DFT results

PET-OMat-S (machine-learned potential) predicts that monoclinic I4 Tl2 Zn1 (space group P2<sub>1</sub>, #4) has a volume of 43.3 Å³ per atom. Experiment gives it a volume of 38.66 Å³/atom (diffraction).
DFT-PBE gives Ga2AlP3 (space group P3m1) (+0.5% biaxial strain in the (11-20) plane) a volume of 21.0 Å³ per atom.
DFT-PBE predicts that tetragonal Ge1 Si1 Ta1 (space group I4mm, #107) (+2% strain applied along the [110] axis) has a calculated band gap of 0.00 eV. When unstrained Ge1 Si1 Ta1 (phase not stated) is measured, the band gap is 0 eV (metallic, no gap).
rigid-ion Morse (force field) predicts that andalusite (Al<sub>2</sub>SiO<sub>5</sub>) (-0.75% biaxial strain parallel to (001)) has an energy relative to the unstrained cell of 0.944 meV/atom and a mean in-plane stress, positive in tension of -1.943 GPa.
HSE06@PBE gives Pb8S2Se3Te3 (space group Pmm2) a calculated smallest direct gap of 0.841 eV.
PET-OMat-S (machine-learned potential) predicts that monoclinic Ni1 Ru1 Si2 (space group P2<sub>1</sub>, #4) (+0.8% biaxial strain parallel to (100)) has a lowest optical phonon at the zone centre (negative if imaginary) of 128.8 cm⁻¹.
PBE0@PBE gives cubic GaAs a calculated band gap of 1.42 eV. When GaAs (F-43m) is measured, the band gap is 1.35 eV (direct).
DFT-PBE gives monoclinic Ge1 Pt2 Ru2 Si3 (space group Pm, #6) a density of 10.54 g/cm³, a mean distance to the nearest neighbour of 2.440 Å, a lattice constant a of 5.713 Å, a lattice constant b of 3.209 Å, a lattice constant c of 6.440 Å and a β of the conventional cell of 90.21 °.
DFT-PBE predicts that InAuSe (space group P4/mmm) (remark: doubtful) has a density of states within about 0.2 eV of the Fermi level of 0.507 states/eV per atom and a mean Fermi velocity of 6.368 10⁵ m/s.
DFT-PBEsol predicts that monoclinic As3 Sb1 Se1 Te5 (space group Cm, #8) has a formation energy of -0.05 eV per atom.
PET-OMAD-S (machine-learned potential) gives monoclinic Ge1 Hf1 Si3 Ti1 (space group C2, #5) (-1% strain applied along the [100] axis) a volume of 15.2 Å³ per atom.
PET-OMAD-S (machine-learned potential) predicts that Ge3Si (space group R3m) (-2% biaxial strain in the (10-10) plane) (remark: without LO-TO splitting) has a highest zone-center phonon of 400 cm⁻¹.